Formula, Space group, Case, Method, Remark, Result, expt.
CuPt-ordered InGaAs2, R3m, "Pb substituting for In, 1 in 7", revPBE, doubtful: it includes the strain energy of another functional's geometry, substitutional energy 0.94 eV, -
WSSe, "P-3m1, No. 164", "neutral selenium vacancy defect (VSe), supercell of 24 atoms", PBE0@PBE, -, calculated largest gap near EF 1.479 eV; calculated HOMO-LUMO energy gap ΔEHL 1.479 eV, "WSSe (P3m1): optical gap 1.84 eV (film, 1 layer, photoluminescence band centre)"
chalcopyrite copper gallium disulfide, -, -, r2SCAN, -, lattice parameter a 5.320 Å; unit-cell parameter c 10.51 Å, "a = 5.36, c = 10.49 Å (chalcopyrite, 298 K)"
Nb2MoWSe8, -, sheet, r2SCAN, -, nearest-neighbor distance averaged over all atoms 2.550 Å; distance between the outermost atomic planes 3.464 Å; lattice parameter a 6.803 Å; unit-cell edge length b 11.79 Å; average distance d_avg from W to the 6 nearest atoms 2.546 Å; average distance d_avg from Mo to the 6 nearest atoms 2.558 Å, -
(100)-oriented ordered In₀.₅Al₀.₅N surface, "Pmn2₁, No. 31", d_slab = 8.2 Å, PBEsol, -, E_surf 1.62 J m⁻², -
BaCO3, R3m, -, HSE06@PBE, -, calculated Eg (direct) 6.314 eV, -
LaCoSi, P4/nmm, "(100) surface, 10.1 Å film", PBE, -, work function φ 2.95 eV, LaCoSi (P4/nmm): work function 2.7 eV
TiVGe₂Si₂, "F222, No. 22", -, PET-MAD-S 1.6 (machine-learned potential), -, GH 109.5 GPa; VRH Young's modulus 259.8 GPa; Poisson's ratio (Voigt–Reuss–Hill average) 0.186; longitudinal wave speed cL in a polycrystal 6.939 km s⁻¹; transverse elastic wave velocity in the polycrystal 4.310 km s⁻¹; ΘD (elastic) 585.6 K, -
zirconium titanium carbide Zr₂TiC₃, "Immm, No. 71", -, TPSS, -, "near-Fermi-level density of states (DOS, window half-width ≈ 0.4 eV) 0.167 states/eV per atom", -
Th-Hf-Pd compound ThHfPd₆, "P6₃/mmc, No. 194", -, MACE-MPA-0 (machine-learned potential), -, ΔHf -0.87 eV/atom, -
BiPd, P63/mmc, "(11-20) surface, 4.3 Å film", PBEsol, -, E_surf 0.68 J m⁻², -
Si₄Ge₂CSn, "Pm, No. 6", -, PBEsol, -, "near-Fermi-level density of states (DOS, window half-width ≈ 0.4 eV) 0.155 states/eV per atom", -
tantalum vanadium carbide Ta₂VC₃, "Immm, No. 71", "(010) surface, d_slab = 8.7 Å", PBEsol, -, E_surf 1.65 J m⁻², -
strontium lanthanum copper oxide SrLaCuO₄, "I4mm, No. 107", -, SevenNet-l3i5 (machine-learned potential), -, volume per atom 13.4 A^3/atom, -
lead zinc telluride PbZnTe₂, "P6₃mc, No. 186", "2D sheet, 1-layer", PET-OMat-S+D3(BJ) (machine-learned potential), -, cleavage energy Ecl 0.33 J m⁻², -
vanadium molybdenum boride VMoB₄, "Pmmm, No. 47", -, PBEsol, -, lattice parameter a 3.024 Å; unit-cell edge length b 3.094 Å; unit-cell parameter c 5.239 Å, -
ordered Ta₀.₅Nb₀.₅Se₀.₅S₀.₅Te, "P3m1, No. 156", -, r²SCAN+D3(BJ), -, "near-Fermi-level density of states (DOS, window half-width ≈ 0.4 eV) 0.699 states/eV per atom", -
scandium zinc gallium oxide ScZnGaO₄, "R3m, No. 160", "neutral oxygen vacancy defect (VO) (next to 3 Sc and 1 Zn), 28-atom host supercell, chemical potentials taken from the elemental phases", MACE-MPA-0 (machine-learned potential), -, E_form 5.47 eV, -
TiSnS₂Se₂, "Pm, No. 6", "2D sheet, 1-layer", PBE+D3(BJ), -, cleavage energy Ecl 0.37 J m⁻², -
TlGaSSe, -, "neutral Tl-on-Ga antisite in a sheet, 36-atom cell", HSE06@PBE, -, ionization potential (IP) 6.03 eV, -
CaSb₂ (calcium diantimonide), "P2₁/m, No. 11", -, PBEsol, -, "near-Fermi-level density of states (DOS, window half-width ≈ 0.4 eV) 0.294 states/eV per atom", -
strontium titanium tin oxide Sr₂TiSnO₆, "I4/m, No. 87", -, r2SCAN, -, ΔHf -3.00 eV/atom, -
indium aluminum oxide InAlO₃, "R3c, No. 161", -, PBE, -, lowest optical-branch frequency at the BZ center (negative for an imaginary mode) 141.5 cm^-1; mean high-frequency relative permittivity 4.200, -
Al4P3As, Amm2, -, MACE-MPA-0 (machine-learned potential), -, GH 42.40 GPa; VRH Young's modulus 110.7 GPa; highest phonon frequency at q = 0 for the cell used in the calculation 405.3 cm^-1; Poisson's ratio (Voigt–Reuss–Hill average) 0.305; empirically predicted hardness HV 6.402 GPa; longitudinal wave speed cL in a polycrystal 7.493 km s⁻¹, -
ordered Ta₀.₅Nb₀.₅Ru, "P2/m, No. 10", -, PBEsol, -, "near-Fermi-level density of states (DOS, window half-width ≈ 0.2 eV) 0.549 states/eV per atom", -
(100)-oriented W₂Co₂BAs surface, "Pmn2₁, No. 31", d_slab = 6.8 Å, PBEsol, -, work function φ 4.80 eV, -
(010)-oriented ordered NiSi₀.₅Ge₀.₅ surface, "Pmc2₁, No. 26", d_slab = 5.7 Å, PET-OMat-S (machine-learned potential), -, E_surf 1.79 J m⁻², -
Ti₂CN, "R-3m, No. 166", "lead atom occupying a titanium lattice site (PbTi) (next to 6 C), with 25% lead", PBEsol, -, lattice parameter a 3.108 Å; unit-cell parameter c 32.52 Å; average of the 6 shortest interatomic distances from the doping site 2.627 Å; volume change per atom 17.98 %, -
(11-20)-oriented ordered CdS₀.₈Se₀.₂ surface, "R3m, No. 160", d_slab = 6.3 Å, HSE06@PBE, -, calculated energy band gap 2.51 eV, -
ZrSn₂GeSi₂N₈, "Pm, No. 6", -, MS2, doubtful: it includes the strain energy of another functional's geometry, ΔE_mix vs. Pm Sn₃GeSi₂N₈ and Pm Zr₃GeSi₂N₈ 12.53 meV atom⁻¹, -
ordered Hf₀.₂₅Ti₀.₇₅Si₂, "C222, No. 21", "germanium atom occupying a silicon lattice site (GeSi) (site 1 of 3), 1 in every 16 substituted", PBE, -, "near-Fermi-level density of states (DOS, window half-width ≈ 0.4 eV) 0.339 states/eV per atom", -
gold indium oxide AuInO₂, "R-3m, No. 166", "(10-10) surface, d_slab = 4.8 Å", PBEsol, -, E_surf 1.37 J m⁻², -